First-principles data

* SnZnO2 [P4mm]: PBE+D3 (remark: doubtful) hole effective mass (harmonic mean over directions) 1.825 m₀
* LaLuIn2O6 [R32, No. 155]: HSE03 calculated minimum direct band gap 4.030 eV
* TiSi2C3 [P3m1, No. 156]: PBE (remark: doubtful) hole effective mass (harmonic mean over directions) 0.796 m₀
* LaCeCu2Sn2 [P-3m1, No. 164]: MACE-MPA-0 (machine-learned potential) shear modulus (VRH average) 34.06 GPa, modulus of elasticity (Hill average) 85.18 GPa, C11 138.7 GPa, C12 42.52 GPa, C13 45.89 GPa, C33 47.83 GPa
* Na [Im-3m]: PBE+D4 density of states N(E) averaged over approximately E_F ± 0.2 eV 0.457 states/eV per atom, Fermi velocity averaged over the Fermi surface 10.73 10⁵ m/s, shear modulus (VRH average) 2.73 GPa, modulus of elasticity (Hill average) 7.37 GPa, C11 8.94 GPa, C12 7.57 GPa; vs observed: shear modulus = 2.52 GPa (bcc), Young's modulus = 6.79 GPa (bcc), C11 = 7.39 GPa (cubic, single crystal, 299 K), C12 = 6.22 GPa (bcc, single crystal)
* gallium(II) chloride (GaCl2) [Pnna, No. 52], -1.5% biaxial strain in the (001) plane: HSE06@PBE calculated minimum direct band gap 4.488 eV
* Mn3O4 [I41/amd], -1.5% uniaxial strain along [001]: MACE-MPA-0 (machine-learned potential) (remark: not the ground state) energy relative to the unstrained structure 0.602 meV/atom, uniaxial stress σ (positive in tension) -1.059 GPa
* Ni2Cu3 [C2/m], -3% biaxial strain in the (001) plane: PET-OMAD-S (machine-learned potential) energy relative to the unstrained structure 16.16 meV/atom, average in-plane stress (tensile positive) -8.580 GPa
* Ti3HfCN3 [R3m], +2% biaxial strain in the (0001) plane: PBE density of states N(E) averaged over approximately E_F ± 0.2 eV 0.367 states/eV per atom, energy relative to the unstrained structure 13.15 meV/atom, average in-plane stress (tensile positive) 10.17 GPa
* RuCoNi [I4mm]: MACE-MPA-0 (machine-learned potential) heat of formation 0.1 eV/atom
* MnPt4 [I4/mmm, No. 139]: LDA calculated energy band gap 0.0 eV
* NaLi3H8N4 [I-4, No. 82]: r2SCAN calculated minimum direct band gap 3.362 eV
* h-tungstic oxide [P6/mmm, No. 191], -3% biaxial strain in the (10-10) plane: PBEsol energy relative to the unstrained structure 48.36 meV/atom, average in-plane stress (tensile positive) -17.40 GPa
* AlB3N4 [P-43m], +3% uniaxial strain along [111]: HSE06@PBE calculated energy band gap 4.9 eV
* ordered Sn0.5Ge0.5Te [Cm, No. 8]: PW91 heat of formation -0.2 eV/atom
* wurtzite gallium(III) antimonide [P63mc, No. 186], started as wurtzite: r2SCAN calculated minimum direct band gap 0.373 eV; vs observed: GaSb (P63mc): band gap = 0.84 eV (nanostructure, monochromated valence EELS onset)